Simulation summary

Cd4SnS5 [R-3m] by r2SCAN -> unit cell dimension a 3.913 Å, c lattice constant 47.86 Å, calculated density 5.720 g/cc, mean nearest-neighbour (NN) spacing 2.752 Å
VAu₂ [P6/mmm], using the NbAu₂ cell parameters by r2SCAN -> magnetization M 0.94 μ_B/atom
dicobalt boride (Co₂B) [Fddd], moments aligned ferromagnetically by r2SCAN -> magnetization M 0.91 μ_B/atom [experimental value: Co2B (Al2Cu type, I4/mcm): saturation moment per atom 0.507 μB (bulk magnetic measurements)]
Nb5Ir4Pd [P4/mmm] by optB88-vdW -> density of states within about 0.2 eV of the Fermi energy 0.828 states/eV per atom
NaLiWO₄ [I4̄] by r2SCAN -> heat of formation -2.31 eV/atom
Ba2CoUO6 [Fm-3m] by r2SCAN -> largest local magnetic moment (spin contribution) 2.644 μ_B
4H-SiC [P63mc], started as P63mc by GFN1-xTB (tight binding) -> atomic volume 11.3 A^3/atom [experimental value: SiC (R3m): volume 10.36 Å³/atom (diffraction)]
InGaAl₈As₄Sb₆ [Pm] by WC -> atomic volume 27.0 A^3/atom